DFT results

With DFT (LDA), we obtain for Cd2 Mg4 S3 Te3 [P1, triclinic] a theoretical band-gap energy of 1.53 eV.
With GW (G0W0 from r2SCAN), we obtain for ordered LiCl₀.₅I₀.₅ [I-42d, tetragonal] a theoretical lowest direct band-gap energy E_dir of 6.986 eV.
Calculations on SrMg5P4 [P-3m1] with DFT (PBEsol) yield a m_e* of 0.47 mₑ.
With DFT (LDA), we obtain for Zr2GeC [R3m] a N(E) within ~0.2 eV of E_F of 0.440 states/eV per atom and an avg. Fermi velocity v_F of 5.014 10⁵ m/s.
With DFT (PBEsol), we obtain for ordered GaP₀.₅As₀.₅ [P3m1, trigonal] (+3.38% shear strain between [11-20] and [1-100]) an E_strain of 3.682 meV per atom and a shear stress τ of 1.634 GPa.
Calculations on Ag1 La2 Zn3 [Cm, monoclinic] with SG4 yield an E_f of -0.32 eV per atom.
With MACE-MPA-0 (machine-learned potential), we obtain for Al9 Cu2 Sr1 [P6/mmm, hexagonal] an arithmetic mean of the Voigt and Reuss shear moduli of 28.57 GPa, a polycrystalline Young's modulus (Hill) of 75.09 GPa, a second-order elastic constant C11 of 109.3 GPa, a second-order elastic constant C12 of 62.39 GPa, a second-order elastic constant C13 of 41.20 GPa and a second-order elastic constant C33 of 101.5 GPa.
With DFT (PBEsol), we obtain for As3 B5 P1 Sb1 [R3m, rhombohedral] (remark: without LO-TO splitting) a highest phonon wavenumber at q = 0 (without LO–TO splitting) of 761 cm^-1.
Calculations on ordered HgSe₀.₄Te₀.₆ [R3m, rhombohedral] (+0.75% uniaxial strain along [1-100]) with Stillinger-Weber (force field) yield a cell volume per atom of 31.5 Å³/atom.
With SCAN, we obtain for Ni2 Sn1 Zr1 [P6₃/mmc, hexagonal] (on the lattice of ZrNi2Al) a theoretical band-gap energy of 0.00 eV. As measured, unstrained Ni2 Sn1 Zr1 (Heusler, Fm-3m) has a band gap of 0 eV (a metal, no gap).
With optB88-vdW, we obtain for CuRh3 [I4/mmm] (on the lattice of IrRh3) a N(E) within ~0.2 eV of E_F of 1.307 states/eV per atom and an avg. Fermi velocity v_F of 2.919 10⁵ m/s.
Calculations on L12 MnNi₃ [Pm-3m, cubic] (+2% uniaxial strain along [001]) with hybrid DFT (HSE06) yield a cell volume per atom of 11.6 Å³/atom. Experiment gives unstrained MnNi3 (Pm-3m) a volume of 11.60 Å³/atom (diffraction).
Calculations on cubic CsVF₃ with hybrid DFT (HSE06) yield a Debye temperature from elastic constants of 365.1 K.
Calculations on Cl6 Ir1 Na1 Rb2 [I4/m, tetragonal] with DFT (PBEsol) (remark: doubtful) yield a directionally averaged hole effective mass (harmonic mean) of 2.382 mₑ.
With MACE-MPA-0 (machine-learned potential), we obtain for Co2 La2 Pb1 Si1 [P4mm, tetragonal] an E_f of -0.40 eV per atom.
With PBEsol+SOC, we obtain for Fe1 Mn1 O3 [R3, rhombohedral] a net magnetization of 0.67 μ_B/atom.
Calculations on In2O3 [Pbcn] (+1.5% biaxial strain in the (001) plane) with rev-vdW-DF2 yield a theoretical band-gap energy of 0.80 eV. Experimentally, unstrained In2O3 (cubic, Ia-3) has a band gap of 2.8 eV (direct).
Calculations on ZnLa2VO6 [R-3] with M06-SX yield a net magnetization of 0.10 μ_B/atom.
With TM, we obtain for Ca1 Mg1 S2 [Cmcm, orthorhombic] a m_e* of 0.57 mₑ.
With SevenNet-0 (machine-learned potential), we obtain for Hf3 Mo1 N1 [Pm-3m, cubic] a lowest optical phonon frequency at Γ (imaginary shown as negative) of 27.35 cm^-1.
With MACE-MPA-0 (machine-learned potential), we obtain for Mg2NbPd3 [P4/mmm] (+1% biaxial strain in the (100) plane) a cell volume per atom of 16.3 Å³/atom.
With DFT (PBEsol), we obtain for sinoite (Si₂N₂O) a lowest optical phonon frequency at Γ (imaginary shown as negative) of 177.9 cm^-1, a mean phonon thermal conductivity κ_ph at a temperature of 300 K of 75.91 W/(m·K) and a mean κ_lat of the monoisotopic crystal at T = 300 K of 77.04 W/(m·K).
Calculations on HfMoGe2 [R-3m] with DFT (PBEsol) yield an incompressibility of 148 GPa.
With DFT (PBEsol), we obtain for Ac1 Hg1 I1 O6 [P312, trigonal] (+1% biaxial strain in the (10-10) plane) a mean high-frequency relative permittivity of 4.250 and a n_∞ (orientational average) of 2.062.
With r2SCAN+D4, we obtain for corundum-type In₂S₃ (+0.5% biaxial strain in the (10-10) plane) a cell volume per atom of 22.2 Å³/atom. When unstrained In2S3 (R-3c) is measured, the volume is 21.83 Å³/atom (diffraction).
With DFT (PBEsol), we obtain for Ir3 Mn1 [P4/mmm, tetragonal] (+2.25% biaxial strain in the (110) plane) (remark: not the ground state) a net magnetization of 0.00 μ_B/atom.
With PET-OMAD-S+D3(BJ) (machine-learned potential), we obtain for As4 Hg1 Sc4 Se1 [R3m, rhombohedral] a cell volume per atom of 26.8 Å³/atom.
Calculations on O1 Ta6 [C2/m, monoclinic] (at 15 GPa) with DFT (r2SCAN) yield a cell volume per atom of 15.4 Å³/atom.
Calculations on Nb5 W1 [Cmmm, orthorhombic] with WC yield a N(E) within ~0.2 eV of E_F of 1.273 states/eV per atom.
With hybrid DFT (HSE06), we obtain for Zr2VAl3 [R-3m] (-1.2% uniaxial strain along [0001]) (remark: doubtful) a cell volume per atom of 17.7 Å³/atom.
With HISS+SOC, we obtain for AgSnSb [F-43m] a cell volume per atom of 26.2 Å³/atom.
With DFT (r2SCAN), we obtain for Ba1 Cl3 I1 Sr1 [R3m, rhombohedral] an ε(0) of 6.8.